First-principles data

| Compound | Symmetry | Case | experimental value | Theory | Remark | Result |
|---|---|---|---|---|---|---|
| Ti2RhNi8 | C2/m, No. 12 | - | - | MACE-MPA-0 (machine-learned potential) | - | shear modulus (Hill average) 79.97 GPa; Young's modulus (Hill average) 209.6 GPa; Poisson's ratio (Hill average) 0.310; longitudinal speed of sound in a polycrystal 5.874 km/s; transverse speed of sound in a polycrystal 3.080 km/s; elastic Debye temperature 448.4 K |
| TaCu3 | P-6m2 | - | - | PBEsol | - | volume 13.4 Å³ per atom |
| LiZrRhGe | F-43m, No. 216 | - | - | HSE06 | - | theoretical smallest direct gap 2.625 eV |
| MAX-phase Ta2GaC | - | +0.75% axial strain in the [1-100] direction | - | r²SCAN | - | density of states within about 0.2 eV of the Fermi level 0.365 states/eV per atom; energy relative to the unstrained cell 0.658 meV/atom; uniaxial stress, positive in tension 1.942 GPa |
| selenium monosulfide (SeS) | P1, No. 1 | at p = 1.5 GPa | - | r2SCAN+D4 | - | theoretical smallest direct gap 2.063 eV |
| Zn2SnGeN4 | Pmn21, No. 31 | (010)-plane biaxial strain: +0.75% | - | PBEsol | - | hole mass (harmonic mean over directions) 0.270 m_e; energy relative to the unstrained cell 1.278 meV/atom; mean in-plane stress, positive in tension 2.349 GPa |
| FeCo5Al4 | P4/mmm, No. 123 | at p = 20 GPa | - | PBEsol | - | density of states within about 0.2 eV of the Fermi level 0.452 states/eV per atom; spin polarisation near the Fermi level -5.60 %; largest spin moment on one atom 2.651 μB; magnetocrystalline anisotropy (positive for an easy axis) 0.009 meV/atom; magnetocrystalline anisotropy per volume (positive for an easy axis) 0.134 MJ/m³; orbital moment of the most magnetic element 0.044 μB |
| PbCd4S3Se2 | Imm2, No. 44 | - | - | r2SCAN+rVV10 | - | mean electron effective mass 0.22 electron masses |
| Co4NiPt4Cu | Cm, No. 8 | at p = 6 GPa | - | PBEsol | - | net magnetic moment 0.90 μB per atom |
| barium nickel trioxide (BaNiO3) | P63mc, No. 186 | (0001)-plane biaxial strain: +2.25% | - | DSH | - | theoretical smallest direct gap 4.077 eV |
| Ti4Se3Te5 | - | sheet | - | LDA | - | work function 5.23 eV |
| LaMn2GeSi | I4mm | - | - | PET-OMat-S (machine-learned potential) | - | lowest optical phonon at the zone centre (negative if imaginary) 137.2 cm⁻¹ |
| GeSeS | P4/mbm, No. 127 | - | - | mBEEF | - | volume 20.9 Å³ per atom |
| WTi2Mo2C5 | R3m, No. 160 | - | - | r²SCAN | - | lattice constant a 3.065 Å; lattice constant c 37.94 Å; density 8.577 g/cm³; mean distance to the nearest neighbour 2.167 Å; shortest distance from W to its first shell of neighbours 2.164 Å; longest distance from W to its first shell of neighbours 2.177 Å |
| InAlSe3 | Cmc21, No. 36 | (010)-plane biaxial strain: +3% | - | rev-vdW-DF2 | - | energy relative to the unstrained cell 13.90 meV/atom; mean in-plane stress, positive in tension 2.782 GPa |
| Ni12In3Sn | P4/mmm | - | - | HSEsol | - | theoretical band gap 0.00 eV |
| MgTaPdAu | P4mm, No. 99 | - | - | PET-OMat-S (machine-learned potential) | - | volume 16.9 Å³ per atom |
| Eu2Ni3 | P-3m1, No. 164 | - | - | SevenNet-l3i5 (machine-learned potential) | doubtful: it relaxed to a cell whose proportions differ from the given one's by over 8%; without LO-TO splitting | highest zone-center phonon frequency 291 cm⁻¹ |
| La2GaAl2Sn | Imm2 | - | - | r²SCAN | - | theoretical band gap 0.00 eV |
| Hf4Fe4Cu2Rh2AlIn3 | Fmm2, No. 42 | (001)-plane biaxial strain: +1% | - | vdW-DF2 | doubtful | net magnetic moment 0.06 μB per atom |
| TiNb6In | Amm2, No. 38 | at p = 3 GPa | - | r²SCAN | - | density of states within about 0.2 eV of the Fermi level 0.887 states/eV per atom |
| NbIrCuAl | P-43m, No. 215 | - | - | PET-OMAD-S (machine-learned potential) | - | volume 14.5 Å³ per atom |
| osmium tetraoxide (OsO4) | I-42m, No. 121 | at p = 2 GPa | - | r2SCAN+D3(BJ) | - | mean electron effective mass 1.72 electron masses |
| C3H9ClSi | P21/m, No. 11 | at p = 1.5 GPa | C3H9ClSi (P21/m) at ambient pressure: volume = 11.72 Å³/atom (157 K, diffraction) | r2SCAN+rVV10 | - | volume 9.5 Å³ per atom |
| Rb5AgO2Te | P4/mmm, No. 123 | - | - | GW (G0W0 from HSE06) | - | theoretical smallest direct gap 2.965 eV |
| V4AuAlB2 | P-6m2, No. 187 | at the lattice parameters of V4AuAlC2 | - | MACE-MPA-0 (machine-learned potential) | - | shear modulus (Hill average) 54.49 GPa; Young's modulus (Hill average) 147.4 GPa; elastic constant C11 202.7 GPa; elastic constant C12 132.7 GPa; elastic constant C13 142.7 GPa; elastic constant C33 280.8 GPa |
| KRb2Ag3O6 | C2/m, No. 12 | - | - | PBEsol | - | mean electron effective mass 0.70 electron masses |
| Pb5CdSeTe5 | P3m1, No. 156 | (0001)-plane biaxial strain: -0.8% | - | HSE03 | - | theoretical band gap 0.89 eV |
| Co2Si | Fm-3m | - | Co2Si (Pnma): Young's modulus = 150 GPa | PBEsol | - | density of states within about 0.2 eV of the Fermi level 1.469 states/eV per atom; mean Fermi velocity 2.964 10⁵ m/s; spin polarisation near the Fermi level -30.29 %; shear modulus (Hill average) 44.39 GPa; Young's modulus (Hill average) 124.2 GPa; largest spin moment on one atom 0.216 μB |
| C6H10INO2 | P-1, No. 2 | at p = 8 GPa | - | r2SCAN+D3(BJ) | doubtful | mean electron effective mass 3.72 electron masses |
| NbRu3 | I4/mmm, No. 139 | - | - | SevenNet-l3i5 (machine-learned potential) | - | volume 15.0 Å³ per atom |
| Al5P3As2 | C2, No. 5 | - | - | MACE-MPA-0+D3(BJ) (machine-learned potential) | - | elastic Debye temperature 447.6 K |